Calculated properties

PBE0 predicts that ordered Ba0.5Sr0.5TiO3 [Cm] (+1.5% biaxial strain in the (001) plane) has a calculated minimum direct energy gap of 4.701 eV. Experimentally, Ba0.5Sr0.5TiO3 (alloy, Pm-3m) has a smallest direct gap of 3.96 eV (film, optical transmittance).

GW (G0W0@PBE) predicts that beta-GaN (at 2 GPa) has a calculated minimum direct energy gap of 2.832 eV. In experiments on GaN (cubic, F-43m) at ambient pressure, the band gap is 3.3 eV.

r2SCAN gives HfO4Sn [Cmmm] (+1% biaxial strain in the (001) plane) a calculated minimum direct energy gap of 2.708 eV.

PBE gives BrRb [Fm-3m] (on the lattice of RbCl) a calculated minimum direct energy gap of 4.660 eV. In the lab, unstrained BrRb (rock salt, Fm-3m) shows a band gap of 7.2 eV (mostly low-temperature values).